Simulation summary

| compound | symmetry | case | measured | method | remark | result |
|---|---|---|---|---|---|---|
| alpha-CsCl | Pm-3m | - | formation enthalpy -442.9 kJ/mol, or -2.295 eV/atom (compiled standard enthalpy) | HSE06 hybrid DFT | - | E<sub>form</sub> -2.05 eV/atom |
| MgCu2-type Pt<sub>2</sub>Nd | - | - | volume 18.98 Å³/atom (diffraction) | HSE06+D3 | - | V/N 18.4 Å^3/atom |
| MnBaO<sub>3</sub> | P6<sub>3</sub>mc, #186 | - | MnBaO3 (P63/mmc): volume 13.03 Å³/atom (diffraction) | rVV10 | - | V/N 13.8 Å^3/atom |
| cubic Laves phase Al<sub>2</sub>Ce | - | - | volume 21.74 Å³/atom (diffraction) | r2SCAN+rVV10 | - | V/N 21.0 Å^3/atom |
| Fe<sub>2</sub>Ta | P6<sub>3</sub>/mmc, #194 | - | - | GGA-PBEsol | - | Ta spin magnetic moment m<sub>s</sub> 0.07 μB; Fe spin magnetic moment m<sub>s</sub> 0.81 μB |
| Sc<sub>2</sub>Cu<sub>2</sub>Sr<sub>3</sub>O<sub>5</sub>S<sub>2</sub> | I4/mmm, #139 | - | band gap 3.11 eV (powder, diffuse reflectance) | GGA-PBE | - | calculated energy band gap 1.67 eV |
| wurtzite ZnO | P63mc | on the r2SCAN structure | band gap 3.37 eV (powder, 10 K, photoluminescence) | r2SCAN with spin-orbit coupling | - | calculated minimum direct band gap 1.22 eV |
| orthorhombic barium thorium selenide Ba<sub>3</sub>ThSe<sub>7</sub> | Imm2, #44 | - | - | HSE06 hybrid DFT | - | calculated minimum direct band gap 1.89 eV |
| EuLi<sub>2</sub>GeS<sub>4</sub> | I-42m, #121 | - | - | GGA-PBEsol | - | E<sub>form</sub> -1.26 eV/atom |
| Nb<sub>2</sub>CAs MAX phase | - | - | - | GGA-PBEsol | the same as without the splitting, since it is a metal in PBEsol | highest zone-centre mode frequency (LO/TO splitting included) 627 cm⁻¹ |
| B20 PtAl | P213 | - | a = 4.864 Å (cubic chiral B20 (FeSi type), 300 K, powder XRD) | OFR2 | - | a-axis length 4.867 angstrom |
| AlCl3 | C2/m, monoclinic | - | - | HSE06+D3 | - | calculated minimum direct band gap 6.73 eV |